Simulation summary

As measured, unstrained Ba2O6SbSc (Fm-3m) has a band gap of 4.2 eV (powder, diffuse reflectance). HSE06 gives double perovskite Ba$_{2}$O$_{6}$SbSc ((001) in-plane biaxial strain of +0.75%) a theoretical minimum direct band gap of 5.261 eV.
PET-MAD-S 1.6 (machine-learned potential) predicts that tetragonal BaSi$_{3}$Zn (space group I$\bar{4}$m2) (remark: without LO-TO splitting) has a top zone-centre optical mode of 302 cm-1.
GFN1-xTB (tight binding) predicts that PtS (space group P42/m) (-1.5% biaxial strain in the (001) plane) (remark: without LO-TO splitting) has a top zone-centre optical mode of 378 cm-1.
HSE06 gives NiAs-type IrSn ((11$\bar{2}$0) plane strained biaxially by +1.5%, remaining dimensions unchanged) a theoretical E$_{g}$ of 0.00 eV.
PBEsol gives orthorhombic ordered Mg$_{0.5}$Zn$_{0.5}$O (space group Pmmn) (remark: without LO-TO splitting) a top zone-centre optical mode of 527 cm-1.
LDA predicts that rhombohedral AuIrSe$_{2}$ (space group R$\bar{3}$m) has a formation enthalpy of 0.07 eV atom⁻¹.
r²SCAN+D3(BJ)-ATM gives rhombohedral BiBr$_{6}$Li$_{2}$Na (space group R$\bar{3}$) a lowest optical-branch frequency at the BZ center (negative for an imaginary mode) of 47.07 cm-1, a mean high-frequency relative permittivity of 3.621, a directionally averaged long-wavelength refractive index of 1.903 and a birefringence Δn (n$_{e}$ − n$_{o}$) of -0.164.
r²SCAN+SOC predicts that cubic Nb$_{3}$Ru (space group Fm$\bar{3}$m) has a D(E) averaged from about 0.2 eV below to about 0.2 eV above E$_{F}$ of 0.569 states/eV per atom and a mean Fermi velocity ⟨v$_{F}$⟩ of 5.343 10⁵ m/s.